Computed values

KSrCO3F (P-6m2), ε_biax = -1% in the (0001) plane | PBEsol | unit-cell parameter a: 5.185 Å | lattice parameter c: 4.712 Å | density ρ: 3.113 g cm⁻³ | average distance from each atom to its closest neighbor: 1.829 Å | shortest F nearest-neighbour distance: 2.356 Å | maximum distance from F to its first-shell neighbors: 2.356 Å; vs observed: unstrained KSrCO3F (P-6m2): a = 5.26, c = 4.696 Å
CoGaAl (P42/mmc), +2% uniaxial strain parallel to [001] | r²SCAN | unit-cell parameter a: 4.059 Å | lattice parameter c: 5.342 Å | density ρ: 5.872 g cm⁻³ | average distance from each atom to its closest neighbor: 2.430 Å | shortest Co nearest-neighbour distance: 2.430 Å | maximum distance from Co to its first-shell neighbors: 2.671 Å
Ga7N3P3As (Imm2) | r²SCAN | unit-cell parameter a: 3.618 Å | b lattice parameter: 3.618 Å | lattice parameter c: 34.91 Å | density ρ: 5.071 g cm⁻³ | average distance from each atom to its closest neighbor: 2.165 Å
ZrTiSnS6 (R3) | HSE06+D3 | unit-cell parameter a: 6.198 Å | lattice parameter c: 18.00 Å | density ρ: 3.745 g cm⁻³ | average distance from each atom to its closest neighbor: 2.462 Å | shortest Ti nearest-neighbour distance: 2.435 Å | maximum distance from Ti to its first-shell neighbors: 2.436 Å